Simulation summary

CsOH·2H2O (space group I4mm) / r2SCAN meta-GGA / volume 11 Å^3/atom [expt.: CsH5O3 (Pca21): volume 11.31 Å³/atom (diffraction)]
CaKF3 (space group R3c) / r²SCAN+rVV10 / magnetization M 0.0 μB per atom
Ir2CoCaSi2 (space group Cmmm) / r2SCAN meta-GGA / heat of formation -0.7 eV/atom
SnMn2CsAs3 (space group Pmm2) / r²SCAN+rVV10 / magnetization M 0.0 μB per atom